Formula  Space group  System  lab value  Theory  Result
NbWMo2  No. 6  -1.5% biaxial strain parallel to (001)  -  DFT (PBE)  electronic density of states near the Fermi level (within about 0.2 eV) 0.442 states/eV per atom; E_strained − E_unstrained 8.953 meV/atom; average in-plane normal stress (+ tensile, − compressive) -5.693 GPa
KTiOSe  No. 25  -  -  DFT (PBE)  electronic density of states near the Fermi level (within about 0.2 eV) 0.459 states/eV per atom; mean Fermi velocity ⟨v_F⟩ 1.688 10⁵ m/s; spin polarization ratio near the Fermi energy 98.64 %; largest single-site spin moment (m_max) 0.723 μ_B
orthorhombic platinum silicide  No. 62  -  -  r²SCAN+rVV10  electronic density of states near the Fermi level (within about 0.2 eV) 0.215 states/eV per atom
NiPb3P4  No. 121  pressure: 4 GPa  -  WC  electronic density of states near the Fermi level (within about 0.2 eV) 0.207 states/eV per atom
Pd6GeSi2  No. 189  +1% biaxial strain parallel to (0001)  -  r2SCAN meta-GGA  electronic density of states near the Fermi level (within about 0.2 eV) 0.199 states/eV per atom; average in-plane normal stress (+ tensile, − compressive) 0.740 GPa
PbVO2S  No. 123  pressure: 9 GPa  -  DFT (PBE)  electronic density of states near the Fermi level (within about 0.2 eV) 0.367 states/eV per atom; spin polarization ratio near the Fermi energy 57.12 %; largest single-site spin moment (m_max) 0.946 μ_B
NbS2 (niobium disulfide)  -  2D sheet  -  DFT (PBEsol)  electronic density of states near the Fermi level (within about 0.2 eV) 0.621 states/eV per atom
Mo3Ag  P2/m  -1.5% uniaxial strain along [100]  -  RPBE  electronic density of states near the Fermi level (within about 0.2 eV) 0.772 states/eV per atom; E_strained − E_unstrained 1.574 meV/atom; σ_uniaxial (tensile > 0) -2.083 GPa
FeCoNi2  No. 25  under uniaxial strain of +0.5% in the [001] direction  -  r2SCAN meta-GGA  electronic density of states near the Fermi level (within about 0.2 eV) 0.902 states/eV per atom; mean Fermi velocity ⟨v_F⟩ 2.948 10⁵ m/s; spin polarization ratio near the Fermi energy -68.09 %; largest single-site spin moment (m_max) 2.967 μ_B
hcp ruthenium  No. 194  -  shear modulus = 172 GPa, Young's modulus = 410 GPa (293 K), C11 = 562.6 GPa (hcp, single crystal, 298 K), C12 = 187.4 GPa (hexagonal, single crystal, 293 K, ultrasonic)  DFT (PBEsol)  electronic density of states near the Fermi level (within about 0.2 eV) 0.791 states/eV per atom; mean Fermi velocity ⟨v_F⟩ 6.595 10⁵ m/s; G_VRH 220.7 GPa; Hill-averaged Young's modulus 547.2 GPa; elastic stiffness coefficient c11 635.5 GPa; elastic stiffness coefficient c12 200.2 GPa
Ti3AlB  No. 221  -  -  DFT-LDA  electronic density of states near the Fermi level (within about 0.2 eV) 0.585 states/eV per atom
Ru2Co2CuAl3  No. 10  -  -  DFT-LDA  electronic density of states near the Fermi level (within about 0.2 eV) 0.985 states/eV per atom
InSb (indium antimonide)  No. 187  -  -  rSCAN  electronic density of states near the Fermi level (within about 0.2 eV) 0.495 states/eV per atom
B2 NiZn  -  under uniaxial strain of -2.4% in the [001] direction  -  r2SCAN meta-GGA  electronic density of states near the Fermi level (within about 0.2 eV) 0.513 states/eV per atom; mean Fermi velocity ⟨v_F⟩ 5.187 10⁵ m/s; σ_uniaxial (tensile > 0) 0.264 GPa
Li2SrGa2  I4/mmm  +3% biaxial strain in the (001) plane, other dimensions held  -  DFT-LDA  electronic density of states near the Fermi level (within about 0.2 eV) 0.324 states/eV per atom
TaNbC2  No. 123  -  -  DFT-LDA  electronic density of states near the Fermi level (within about 0.2 eV) 0.323 states/eV per atom; mean Fermi velocity ⟨v_F⟩ 8.727 10⁵ m/s
Fe4Co3Ni  I4/mmm  -  -  DFT (PBE)  electronic density of states near the Fermi level (within about 0.2 eV) 1.047 states/eV per atom; spin polarization ratio near the Fermi energy -69.93 %; G_VRH 65.14 GPa; Hill-averaged Young's modulus 175.2 GPa; elastic stiffness coefficient c11 323.6 GPa; elastic stiffness coefficient c12 70.98 GPa
HfMoCN  R3m  -  -  PW91  electronic density of states near the Fermi level (within about 0.2 eV) 0.398 states/eV per atom; mean Fermi velocity ⟨v_F⟩ 5.070 10⁵ m/s
Au (gold)  No. 139  -  -  WC+SOC  electronic density of states near the Fermi level (within about 0.2 eV) 0.299 states/eV per atom; mean Fermi velocity ⟨v_F⟩ 13.11 10⁵ m/s
SnPt2Se6  P-3m1  -  -  r²SCAN+D3(BJ)  electronic density of states near the Fermi level (within about 0.2 eV) 0.089 states/eV per atom
MoVS4  No. 187  -  -  WC  electronic density of states near the Fermi level (within about 0.2 eV) 0.307 states/eV per atom; spin polarization ratio near the Fermi energy -35.90 %; largest single-site spin moment (m_max) 0.739 μ_B
Heusler Ni2MnIn  -  -  ordered moment = 3.7 μB (for Mn, 15 K, XMCD)  WC  electronic density of states near the Fermi level (within about 0.2 eV) 0.665 states/eV per atom; mean Fermi velocity ⟨v_F⟩ 4.656 10⁵ m/s; spin polarization ratio near the Fermi energy -34.45 %; largest single-site spin moment (m_max) 3.471 μ_B
Cu2GaN2I  No. 119  in the Cu2AlN2I lattice  -  BLYP  electronic density of states near the Fermi level (within about 0.2 eV) 0.432 states/eV per atom
TaNbAsP  No. 44  -3% biaxial strain parallel to (001)  -  DFT-LDA  electronic density of states near the Fermi level (within about 0.2 eV) 0.148 states/eV per atom; E_strained − E_unstrained 35.34 meV/atom; average in-plane normal stress (+ tensile, − compressive) -11.78 GPa